How well do first-principles methods describe LiSr2InB4O10 (P21/c)?

Volume: calculated: r²SCAN 11.34 Å³/atom; r2SCANh 11.27 Å³/atom | measured: 11.30 Å³/atom (diffraction)